C2H4O2N2 (P21/c): theory against experiment

Volume. In the lab it is 9.66 Å³/atom (293 K, diffraction). Calculations give 8.73 Å³/atom with r2SCAN+rVV10.